PtCu$_{2}$ (space group Fm$\bar{3}$m, cubic)
functional: EAM (force field)
C11: 123.8 GPa
C12: 130.1 GPa
C44: -24.07 GPa

ordered Sn$_{0.3125}$Ge$_{0.6875}$ (space group P3m1, trigonal), at 1 GPa
functional: PBEsol
cell volume per atom: 26.0 A^3/atom

ordered Mg$_{0.25}$Zn$_{0.75}$O (space group Cm, monoclinic), at 5 GPa
functional: CHGNet 0.3.0 (machine-learned potential)
cell volume per atom: 11.9 A^3/atom

Rb2LiRhF6 (space group P-3m1)
functional: PBE
remark: doubtful
direction-averaged hole mass m$_{h}$ (harmonic mean): 8.523 m_0

Rh3Pb2Se2 (space group R-3m), at 4 GPa
functional: PBEsol
cell parameter a: 5.656 Å
lattice parameter c: 14.20 Å
mass per unit volume: 11.16 g/cc
avg. NN distance r$_{NN}$: 2.533 Å
minimum first-shell coordination distance d$_{min}$ of Rh: 2.405 Å
d$_{max}$ from Rh to its first coordination shell: 2.405 Å
measured: Rh3Pb2Se2 (R-3m) at ambient pressure: a = 5.724 Å (X-ray diffraction), density = 10.63 g/cm³ (experimental density)

RbScO$_{2}$ (space group P6$_{3}$/mmc, hexagonal), -1.5% biaxial strain in the (0001) plane
functional: PET-MAD-S 1.6 (machine-learned potential)
strain energy per atom: 5.735 meV per atom
mean in-plane stress (negative in compression): -4.286 GPa

MoRu (space group P$\bar{6}$m2, hexagonal), -1.2% biaxial strain in the (0001) plane
functional: PBE
density of electronic states g(E) within roughly 0.2 eV on either side of the Fermi level: 0.873 states/eV per atom
mean magnitude of the group velocity on the Fermi surface: 5.276 10⁵ m/s
strain energy per atom: 7.543 meV per atom
mean in-plane stress (negative in compression): -7.324 GPa

Ti$_{4}$CN$_{3}$ (space group Cmmm, orthorhombic), +0.8% biaxial strain in the (010) plane
functional: GFN1-xTB (tight binding)
strain energy per atom: 1.864 meV per atom
mean in-plane stress (negative in compression): 3.101 GPa

Pb$_{2}$FeNbO$_{6}$ (space group P4/mmm, tetragonal)
functional: r2SCAN
remark: doubtful: it includes the strain energy of another functional's geometry
formation energy per atom: -1.93 eV per atom

Pb2SnSe2Te (space group Immm)
functional: r2SCAN
cell volume per atom: 30.4 A^3/atom

Mg$_{4}$Zn$_{3}$O$_{7}$ (space group R3m, rhombohedral)
functional: MACE-MPA-0 (machine-learned potential)
K$_{0}$: 161 GPa

In2Ga3P5 (space group R3m), at 4 GPa
functional: PBEsol
lowest zone-center optical phonon frequency (negative if imaginary): 38.83 1/cm

Hg4 S1 Se1 Te2 (space group P4/mmm)
functional: PBE
calculated electronic band gap: 0.00 eV

manganese(III) phosphate (space group Cmcm, orthorhombic), -2% biaxial strain in the (001) plane
functional: PBEsol
net magnetic moment μ: 0.67 μ_B/atom

A15 Mo$_{3}$Ir, -1.5% biaxial strain in the (110) plane
functional: PET-OMat-S (machine-learned potential)
strain energy per atom: 7.466 meV per atom
mean in-plane stress (negative in compression): -5.267 GPa

InAgZr$_{2}$O$_{6}$ (space group I$\bar{4}$2m, tetragonal)
functional: r2SCAN
cell volume per atom: 12.9 A^3/atom

HfWCoSi$_{2}$ (space group I$\bar{4}$m2, tetragonal), -1.5% biaxial strain in the (001) plane
functional: PBEsol
(001) out-of-plane strain: 1.623 %

Ba2FeTaO6 (space group P4/mmm), no spin
functional: PBEsol
calculated electronic band gap: 0.00 eV

ordered Sn$_{0.25}$Ge$_{0.75}$ (space group P$\bar{4}$m2, tetragonal), +2% biaxial strain in the (100) plane, other dimensions held
functional: PET-OMAD-S (machine-learned potential)
remark: without LO-TO splitting
highest Γ-point phonon frequency: 245 1/cm

δ-Al$_{3}$Ni$_{2}$ (space group P$\bar{3}$m1, trigonal)
functional: MACE-MPA-0 (machine-learned potential)
cell volume per atom: 13.9 A^3/atom

CeOS (space group F$\bar{4}$3m, cubic)
functional: LDA
direction-averaged hole mass m$_{h}$ (harmonic mean): 1.159 m_0

CsGeBrI$_{2}$ (space group Cm, monoclinic)
functional: PBE
formation energy per atom: -1.09 eV per atom

CoAg (space group Pm-3m)
functional: MACE-MPA-0 (machine-learned potential)
formation energy per atom: 0.57 eV per atom

Na$_{2}$PdC$_{2}$ (space group P$\bar{3}$m1, trigonal), +1% biaxial strain in the (0001) plane
functional: PBEsol
(0001) out-of-plane strain: -0.086 %

MnVO4 (space group Cmmm), +2% biaxial strain in the (001) plane, other dimensions held
functional: PBE
density of electronic states g(E) within roughly 0.2 eV on either side of the Fermi level: 0.419 states/eV per atom
spin polarisation in the vicinity of the Fermi level: 31.44 %
maximum local spin moment: 2.939 Bohr magnetons
strain energy per atom: 9.242 meV per atom
mean in-plane stress (negative in compression): 7.647 GPa

TaNb$_{2}$P$_{3}$ (space group Immm, orthorhombic)
functional: PBE
calculated electronic band gap: 0.00 eV

In$_{2}$GaAlO$_{6}$ (space group P$\bar{6}$m2, hexagonal), -4.5% biaxial strain in the (0001) plane
functional: PBEsol
calculated lowest direct band-gap energy E$_{dir}$: 2.178 eV

Bi2 S1 Se1 Te1, 2D form, both in-plane lattice constants changed by +1.5%
functional: PBE+D3(BJ)
strain energy per atom: 3.314 meV per atom
avg. in-plane σ$_{2D}$ (tension > 0): 1.156 N/m

W$_{3}$Mo$_{4}$ (space group R3m, rhombohedral)
functional: EAM (force field)
lowest zone-center optical phonon frequency (negative if imaginary): 140.6 1/cm

BiGaSe$_{2}$Te, 2D sheet
functional: PBEsol
avg. NN distance r$_{NN}$: 2.697 Å
distance between the outermost atomic planes: 6.969 Å
cell parameter a: 3.957 Å
unit cell dimension b: 7.039 Å
mean Ga-site bond distance (CN = 6): 2.794 Å

CaIrSi$_{3}$ (space group I4mm, tetragonal)
functional: LAK
remark: doubtful: it includes the strain energy of another functional's geometry
formation energy per atom: -0.57 eV per atom

MgCdZn$_{2}$S$_{4}$ (space group P3m1, trigonal), -3% uniaxial strain along [0001], other dimensions held
functional: PBE
CBM effective mass: 0.18 m_0